Calculated properties

Within DFT-PBEsol, TiCrB3 in Cmcm (on the lattice of TiMoB3) is found to have a calculated electronic band gap of 0.00 eV.

Within DFT-PBE, WMoSe2Te2 in P3m1 ([11-20]–[0001] shear strain: +2.25%) is found to have a calculated electronic band gap of 0.60 eV.

Pb2HfTiO6 in R3m was studied in DFT-PBEsol, where its calculated electronic band gap equals 2.52 eV.

HfZrGe2O8 in I-4 was studied in DFT-PBEsol, where its calculated electronic band gap equals 4.03 eV.

ordered GaP0.75As0.25 in Pm was studied in HSE06@PBE, where its calculated electronic band gap equals 1.91 eV. In the lab, GaP0.75As0.25 (alloy, F-43m) shows a band gap of 2.12 eV (300 K, indirect, single-crystal epitaxial film, optical measurement).

Within B3LYP, HfSi7C8 in P3m1 is found to have a calculated electronic band gap of 2.32 eV.

FeB-type TiSi in Pnma (+1.5% biaxial strain in the (001) plane) was studied in revPBE, where its calculated electronic band gap equals 0.00 eV. In the lab, unstrained TiSi (Pnma) shows a band gap of 0 eV (metallic, no gap).

A 2D slab of MoNbS4 (at the lattice parameters of MoVS4) was studied in PW91, where its calculated electronic band gap equals 0.00 eV.

Within DFT-HSE06, InScO3 in P3m1 (+2.4% biaxial strain in the (11-20) plane, other dimensions held) is found to have a calculated electronic band gap of 3.32 eV.

Within SCAN, tantalum(V) oxide in I4/mmm is found to have a calculated electronic band gap of 2.03 eV. When Ta2O5 (phase not stated) is measured, the band gap is 3.9 eV.

Within DFT-PBE, ZrO2 in Pca21 (-1.6% uniaxial strain along [001]) is found to have a calculated electronic band gap of 3.88 eV. When unstrained ZrO2 (phase not stated) is measured, the band gap is 5.7 eV (approximate).

Within DFT-PBEsol, lead titanium oxide in Amm2 is found to have a calculated electronic band gap of 2.15 eV.

Sr2PbHf3O9 in P4/mmm (P = 4 GPa) was studied in DFT-HSE06, where its calculated electronic band gap equals 4.37 eV.

Al2PSb in P3m1 (-0.5% uniaxial strain along [11-20]) was studied in GW (G₀W₀@PBE), where its calculated electronic band gap equals 1.05 eV.

LiSi2N3 in Cmc21 was studied in HSE06@PBE, where its calculated electronic band gap equals 6.55 eV. As measured, it has a band gap of 6.4 eV (powder).

Zr3CN in R3c ((10-10) biaxial strain, ε = -1%) was studied in DFT-PBE, where its calculated electronic band gap equals 0.00 eV.

Al3P2As in P3m1 was studied in LDA+SOC, where its calculated electronic band gap equals 1.15 eV.

Within TPSS, Ag8S in Immm is found to have a calculated electronic band gap of 0.00 eV.

Al2InGa3As6 in P31m ((0001) biaxial strain, ε = +0.8%) was studied in HSE06@PBE, where its calculated electronic band gap equals 1.06 eV.

Nb4CN3 in P-3m1 (-2.4% biaxial (11-20) strain at constant perpendicular cell length) was studied in DFT-PBEsol, where its calculated electronic band gap equals 0.00 eV.

Sn2SSe3 in C2/m (+2% biaxial strain in the (100) plane) was studied in r2SCAN+rVV10, where its calculated electronic band gap equals 0.57 eV.

InAlO3 in Cc (under uniaxial strain of -1.5% in the [010] direction) was studied in HSE06@PBE, where its calculated electronic band gap equals 3.83 eV.

ordered Ge0.75Si0.25 in P3m1 ([0001]–[11-20] shear strain: +6.75%) was studied in WC, where its calculated electronic band gap equals 0.00 eV.

Within DFT-HSE06, Bi2Te2ClI in P3m1 is found to have a calculated electronic band gap of 1.40 eV.

Within GLLB-SC, CdHgZn2S4 in P3m1 ((0001) biaxial strain, ε = +3%) is found to have a calculated electronic band gap of 1.69 eV.

fluorite hafnium dioxide was studied in GW (G₀W₀@PBE), where its calculated electronic band gap equals 5.43 eV. Experimentally, HfO2 (phase not stated) has a band gap of 5.68 eV (approximate value).

Within DFT-PBEsol, Ta2W3Ge2Si8 in Fmm2 (+3% biaxial strain in the (001) plane, other dimensions held) is found to have a calculated electronic band gap of 0.00 eV.

Within LAK, Hf4WC5 in R-3m is found to have a calculated electronic band gap of 0.00 eV.

Within DFT-r2SCAN, LiZnC12 in P6/mmm ((11-20) biaxial strain, ε = -0.8%) is found to have a calculated electronic band gap of 0.00 eV.

In3AlP3As in Aem2 was studied in GLLB-SC, where its calculated electronic band gap equals 1.83 eV.

SrCaAl2O6 in P4/mmm (under uniaxial strain of -1.5% in the [001] direction) was studied in DFT (LDA), where its calculated electronic band gap equals 0.00 eV.

LaZrNO2 in Pmma (at 2.5 GPa) was studied in DFT-PBEsol, where its calculated electronic band gap equals 1.31 eV. Experimentally, LaZrNO2 (Pnma) at ambient pressure has a band gap of 2.8 eV.